With LDA, we obtain for Hf2Sn2S2Se5Te (P3m1, trigonal) (2 + 2 superlattice) a density of states within about 0.4 eV of the Fermi energy of 0.144 states/eV per atom.
Calculations on Hf2Ti2In (Pmmm, orthorhombic) (1 + 1 superlattice) with BLYP (remark: doubtful: it includes the strain energy of another functional's geometry) yield an E_f of 0.0 eV per atom.
With r2SCAN, we obtain for AuIn4Sb (R-3m, rhombohedral) a density of states within about 0.4 eV of the Fermi energy of 0.398 states/eV per atom.
With PET-OMat-S (machine-learned potential), we obtain for Y4AlGaSn4 (Pmmm) (1 + 1 superlattice) a bulk elastic modulus of 62 GPa.
With PBEsol, we obtain for Ba2RuNbO6 (Fm-3m, cubic) an E_f of -2.6 eV per atom.
Calculations on CoNi (P4/nmm) with mBEEF yield a density of states within about 0.4 eV of the Fermi energy of 0.921 states/eV per atom, a spin polarization ratio near the Fermi energy of -71.26 % and a maximum atom-resolved spin moment of 1.907 Bohr magnetons. Measurements on CoNi (alloy, Fm-3m) find an ordered moment of 1.8 μB (for Co, neutron diffuse scattering).
Calculations on Zr2TeSe (Pmc21) with HSE06 yield a density of states within about 0.4 eV of the Fermi energy of 0.298 states/eV per atom.
Calculations on LaScAl4 (F-43m, cubic) (1 + 1 superlattice) with r2SCAN yield a mass density of 3.968 g cm⁻³, a ⟨dNN⟩ of 2.941 Å, a lattice parameter a of 7.875 Å, an average bond length from La to its 16 closest atoms of 3.302 Å and an average bond length from Sc to its 16 closest atoms of 3.301 Å.